crystal & space group & case & measured & functional & remark & result \\
\hline
Sn$_{8}$Zn$_{7}$Cu$_{15}$PbAgS$_{32}$ & P1 & - & - & r2SCANh & - & volume 20.4 Å³ per atom \\
BeSiAs2 & Pmc21 & - & - & HSE06 & - & ΔE$_{f}$ -0.28 eV atom⁻¹ \\
magnesium chromium vanadium oxide Mg$_{24}$CrV$_{5}$O$_{30}$ & P-1 & - & - & r2SCAN+U & - & calculated band gap E$_{g}$ 1.66 eV \\
intermetallic Ti$_{2}$FePd & Fm-3m & - & - & r2SCAN & - & ρ 7.25 g/cm³; E$_{compound}$ − E$_{competing}$ phases 86 meV per atom; atomization energy per atom 4.84 eV atom⁻¹; DOS at E$_{F}$ 1.21 per eV per atom \\
intermetallic NaScBi & I4/mmm & - & - & r2SCAN+rVV10 & - & calculated band gap E$_{g}$ 0.00 eV \\
ordered In$_{0.875}$Al$_{0.125}$Sb & F-43m & - & - & r2SCAN+rVV10 & - & B$_{0}$ 47 GPa \\
MgIn2Al6As8Te & Cmc21 & - & - & r2SCAN & - & total magnetic moment per atom 0.00 Bohr magnetons per atom \\
Ge$_{7}$OsSi$_{8}$S$_{32}$ & P-4 & - & - & r2SCANh & - & total magnetic moment per atom 0.00 Bohr magnetons per atom \\
aluminum molybdenum oxide Al$_{4}$Mo$_{2}$O$_{9}$ & P-3c1 & (11-23) surface & - & r2SCAN+U & - & surface energy γ 1.95 J m⁻² \\
Mn2FeAl4Si2 & I4/mmm & (001) surface, no spin & - & r2SCAN & may be polar & surface energy γ 1.73 J m⁻² \\
LiP$_{3}$H$_{2}$ & Pna2$_{1}$ & - & - & r2SCAN & - & total magnetic moment per atom 0.00 Bohr magnetons per atom \\
tetragonal zircon bismuth vanadate & - & - & - & G₀W₀@r2SCAN & - & calculated E$_{g}$,dir − E$_{g}$ (G0W0, no excitonic effects) 0.00 eV \\
Au$_{17}$Zr$_{36}$C$_{18}$S & P-6m2 & - & - & r2SCAN & - & volume 16.9 Å³ per atom \\
WTa$_{3}$In$_{3}$RbO$_{12}$ & R-3m & - & - & r2SCAN & - & shear modulus μ 92 GPa; Young's modulus (Y) 229 GPa \\
barium strontium vanadium oxide Ba$_{6}$Sr$_{4}$V$_{6}$O$_{25}$ & P1 & (1-10) surface & - & r2SCAN & - & surface energy γ 0.68 J m⁻² \\
WFeNaK$_{3}$O$_{8}$ & P3m1 & - & - & r2SCAN+U & - & ΔE$_{f}$ -1.83 eV atom⁻¹ \\
sodium strontium manganese oxide NaSr$_{5}$Mn$_{6}$O$_{18}$ & P6$_{3}$ & - & - & r2SCAN & - & B$_{0}$ 135 GPa \\
Mg$_{2}$PN$_{3}$ & Cc & - & Mg2PN3 (Cmc21): volume 10.87 Å³/atom (diffraction) & r2SCAN & - & volume 10.9 Å³ per atom \\
HfThSc$_{2}$CaN$_{5}$ & Cm & - & - & r2SCAN & - & ρ 7.63 g/cm³; E$_{compound}$ − E$_{competing}$ phases 117 meV per atom; atomization energy per atom 6.49 eV atom⁻¹; DOS at E$_{F}$ 0.16 per eV per atom \\
wurtzite BeSe & P63mc & - & BeSe (zincblende, F-43m): bulk modulus 92 GPa & r2SCAN+rVV10 & - & B$_{0}$ 81 GPa \\
zinc molybdenum oxide Zn$_{3}$MoO$_{6}$ & P-42$_{1}$m & (110) surface & - & HSE06, as a correction to r2SCAN+rVV10 & - & ionization energy (HSE06) 8.46 eV; electron affinity χ calculated with HSE06 5.22 eV \\
scandium silicide Sc$_{5}$Si$_{3}$ & P6$_{3}$/mcm & (0001) surface & - & r2SCAN & on (0001), next to Sc & DFT-r2SCAN energy of side-by-side CH$_{4}$ dissociation products -1.38 eV \\
TlMoP$_{3}$O$_{12}$ & R-3 & - & - & HSE06 & - & calculated band gap E$_{g}$ 2.95 eV \\
titanium rhodium germanide TiRhGe & Pnma & - & - & r2SCAN & - & total magnetic moment per atom 0.00 Bohr magnetons per atom \\
ZnThBaLiSi$_{2}$ & P3m1 & - & - & r2SCAN & - & average formation energy E$_{f}$ for a vacancy set 1.32 eV \\
lithium magnesium indium oxide Li$_{2}$Mg$_{5}$In$_{2}$O$_{9}$ & C2/m & - & - & r2SCAN+rVV10 & - & ΔE$_{f}$ -2.55 eV atom⁻¹ \\
beryllium selenide Be$_{13}$Se$_{15}$ & Cm & - & - & HSE06 & - & calculated band gap E$_{g}$ 1.20 eV \\
(0001)-oriented Ni$_{3}$GeSi$_{5}$ surface & P3m1 & slab: large & - & RPBE & - & hydrogen adsorption energy calculated with the RPBE functional -0.18 eV; energy of adsorption of CO (GGA-RPBE) -0.07 eV; difference in adsorption energy (H minus CO) calculated with the RPBE functional -0.11 eV \\
lithium lanthanum arsenide Li$_{3}$LaAs$_{2}$ & P-3m1 & - & - & r2SCANh & - & volume 19.3 Å³ per atom \\
Zr3Ir4 & R-3 & (11-20) surface & - & r2SCAN & - & E$_{vac}$ − E$_{F}$ 4.27 eV \\
intermetallic Sc$_{3}$Cu$_{5}$ & P-62m & - & - & r2SCAN & - & ρ 5.85 g/cm³; atomization energy per atom 4.11 eV atom⁻¹; DOS at E$_{F}$ 0.579 per eV per atom \\
Nd5Zn4I & P4/mmm & - & - & r2SCAN+rVV10 & - & ΔE$_{f}$ -0.46 eV atom⁻¹ \\